Simulation summary

In the lab, RbScS2 (R-3m) shows a volume of 23.98 Å³/atom (293 K, diffraction). At the r²SCAN level, RbScS2 (#166) shows an average volume per atom of 24.4 Å3/atom.
According to r2SCAN and r2SCAN+rVV10, CdZn2Se3 (#9) has a static dielectric constant κ of 9.6.